Simulation summary

r²SCAN gives a freestanding sheet of NiGa<sub>2</sub>S<sub>4</sub> an electron affinity (EA) of 3.7 eV.
GGA-PBE gives the (010) surface of cerussite (PbCO3) (Pnma) (5.2 Å film) an electron affinity (EA) of 2.8 eV.
GGA-PBE predicts that the (0001) surface of GaInO3 (R-3) (18.8 Å film) has an electron affinity (EA) of 4.6 eV.
HSE06@PBE predicts that the zinc-blende CdTe (110) surface (F-43m) (d<sub>slab</sub> = 13.8 Å) has an electron affinity (EA) of 3.7 eV. As measured, CdTe (F-43m) has an electron affinity of 4.5 eV (300 K).
r²SCAN predicts that a freestanding sheet of MoSeTe (Pmn2<sub>1</sub>) (4-layer stack) (remark: doubtful) has an electron affinity (EA) of 5.0 eV.
GGA-PBE predicts that the GaAl<sub>2</sub>As<sub>2</sub>Sb (010) surface (Cm) (d<sub>slab</sub> = 6.3 Å) has an electron affinity (EA) of 4.8 eV.
HSEsol gives the In<sub>2</sub>AsSb (11-20) surface (P3m1) (d<sub>slab</sub> = 4.5 Å) an electron affinity (EA) of 3.5 eV.
revPBE+D3(BJ) gives the GaAlP<sub>2</sub> (11-20) surface (P3m1) (d<sub>slab</sub> = 7.8 Å) an electron affinity (EA) of 3.8 eV.
HSE06@PBE predicts that the (11-20) surface of MgSiN2 (P3m1) (6.2 Å film) has an electron affinity (EA) of 2.8 eV.
GGA-PBEsol predicts that the (11-20) surface of MgZnO2 (P3m1) (9.8 Å film) has an electron affinity (EA) of 3.7 eV.
PBE+D3(BJ) predicts that the (100) surface of SnSi (Pmma) (10.5 Å film, hydrogen-capped) has an electron affinity (EA) of 3.7 eV.
HSE06@PBE gives a freestanding sheet of BN (P-6m2) (4-layer stack) (remark: doubtful) an electron affinity (EA) of 1.0 eV. As measured, BN (cubic, F-43m) has an electron affinity of -0.3 eV.
AM05 gives the NaC (110) surface (I4<sub>1</sub>/acd) (d<sub>slab</sub> = 7.1 Å) an electron affinity (EA) of 1.1 eV.
r²SCAN+D4 predicts that the (100) surface of Cd2ZnS3 (C2) (6.0 Å film) has an electron affinity (EA) of 3.9 eV.
HSE06@PBE gives the (001) surface of HfOS (P213) (8.4 Å film) an electron affinity (EA) of 2.5 eV.
DFT-LDA gives a sheet of Janus SnSSe (P3m1) (1 layer) (remark: doubtful) an electron affinity (EA) of 5.2 eV.
r²SCAN gives the PbSbAsO<sub>6</sub> (11-20) surface (P312) (d<sub>slab</sub> = 5.2 Å) an electron affinity (EA) of 3.9 eV.
GGA-PBE gives the (110) surface of CdO (F-43m) (10.9 Å film) an electron affinity (EA) of 5.2 eV.
PBE+D3(BJ) predicts that a freestanding sheet of WMo<sub>2</sub>S<sub>6</sub> (Cm) (2-layer stack) (remark: doubtful) has an electron affinity (EA) of 4.1 eV.
HSE06@PBE gives a (100) film of HfO2 (about 12 Å thick, with Se for the outermost O) an electron affinity (EA) of 4.4 eV.
DFT-LDA gives a freestanding sheet of BiSbSe<sub>2</sub>Te (R3m) (2-layer stack) an electron affinity (EA) of 4.9 eV.
GGA-PBEsol predicts that the (11-20) surface of Cd5STe4 (R3m) (4.5 Å film) has an electron affinity (EA) of 3.5 eV.
GGA-PBE gives the B4 ZnO (10-10) surface (d<sub>slab</sub> = 11.2 Å) an electron affinity (EA) of 4.9 eV. Experimentally, it has an electron affinity of 4.6 eV ((10-10) face).
r²SCAN gives a sheet of AlNbN2Br2 (Pm) (2 layers) (remark: doubtful) an electron affinity (EA) of 4.3 eV.